Simulation summary

DFT (r2SCAN) gives the V_Ti^0 defect (site 2 of 2) in ZrTiN2 (#65) (cell size N_atoms = 32) a density of states within about 0.4 eV of the Fermi level of 0.344 states/eV per atom.
AM05 gives a (110) slab of TiAl (#47) (film thickness 4.7 Å) a density of states within about 0.2 eV of the Fermi level of 1.284 states/eV per atom.
GLLB-SC gives a two-dimensional structure of HfZrSe4 (#12) (1 monolayer) a theoretical band gap of 1.11 eV.
HSEsol gives a two-dimensional structure of BAs (#194) (2-layer-thick film) an electron affinity of 4.68 eV.
AM05 gives Ga2PBi (#160) a density of states within about 0.2 eV of the Fermi level of 0.163 states/eV per atom and a mean Fermi velocity of 4.414 10⁵ m/s.
WC gives AgNiSn2 (#164) a density of states within about 0.2 eV of the Fermi level of 0.451 states/eV per atom and a mean Fermi velocity of 7.462 10⁵ m/s.
DFT (r2SCAN) predicts that Mn substituting for Sc in ScZrGa2Ge2 (C2) (1 in 6) has a lattice constant a of 3.871 Å, a lattice constant b of 13.89 Å, a lattice constant c of 3.958 Å, a mean distance from the doped site to its 12 nearest neighbours of 2.912 Å and a change in volume per atom of -0.763 %.
DFT-PBEsol predicts that AlB2-type VB2 (#191) has a volume of 7.7 Å³ per atom. In the lab, VB2 (P6/mmm) shows a volume of 7.93 Å³/atom (295 K, diffraction).
DFT-PBEsol gives a (11-20) slab of ZrMoP2 (#187) (film thickness 4.9 Å) a theoretical band gap of 0.00 eV.
PET-OMat-S (machine-learned potential) predicts that Ge2Sb2Se5 (Cm) has a volume of 27.2 Å³ per atom.
DFT-PBE predicts that the (10-11) surface of trigonal Te (P3121) (9.5 Å film) has a surface energy of 0.17 J/m².
HSE06@PBE gives a two-dimensional structure of BN (#187) (1 monolayer) a theoretical band gap of 5.63 eV. Experiment gives BN (P-6m2) an optical gap of 5.83 eV (film, 1 layer, UV-vis absorption).
HSE06@PBE predicts that a (100) slab of Zn3SSe2 (#36) (film thickness 11.7 Å) has an electron affinity of 3.40 eV.
SevenNet-0 (machine-learned potential) predicts that rhombohedral LiNbO3 (#161) has a volume of 11.1 Å³ per atom. When it is measured, the volume is 10.55 Å³/atom (diffraction).
DFT-PBE predicts that the V_Sb^0 defect in cubic BSb (cell size N_atoms = 32) has a net spin moment of the cell of 0.999 μB and a largest spin moment on one atom of 0.108 μB.
DFT-PBE predicts that δ-Al3Ni2 (#164) has a density of states within about 0.4 eV of the Fermi level of 0.284 states/eV per atom.
RPBE+D3 predicts that a (110) slab of AuLiGa (#216) (film thickness 6.4 Å) (remark: doubtful) has a density of states within about 0.2 eV of the Fermi level of 0.360 states/eV per atom.
PET-MAD-S 1.6 (machine-learned potential) predicts that the V_Ta^0 defect in TaZrS4 (#10) (24-atom supercell, elemental reference states) (remark: doubtful: it includes the strain energy of another functional's geometry) has a formation energy of 4.23 eV.
DFT (r2SCAN) gives the Bi_Ge defect (site 1 of 2) in Ge3TiO8 (#12) (16.7% Bi doping) (remark: doubtful: the cells may be in different spin or electronic states, so their differences needn't come from the stated change) a theoretical widest gap near the Fermi level of 0.724 eV.
DFT-PBE predicts that a (11-20) slab of GaAlN2 (#156) (film thickness 4.8 Å) has a mean distance to the nearest neighbour of 1.853 Å, a distance between the film's outermost nuclei of 3.271 Å and a shortest distance between two atoms of 1.808 Å.
DFT-PBEsol predicts that a (11-20) slab of Ga3As2Sb (#156) (film thickness 4.1 Å) has an ionization energy of 5.12 eV.
DFT-PBEsol gives a (010) slab of CsNC (#38) (film thickness 17.2 Å) a surface energy of 0.13 J/m².
DFT-PBE predicts that a two-dimensional structure of WMoO6 (#26) (1 monolayer) has an electron effective mass of 0.49 electron masses.
DFT (LDA) gives a (100) slab of RuNiGe2 (#4) (film thickness 14.3 Å) a density of states within about 0.2 eV of the Fermi level of 0.474 states/eV per atom.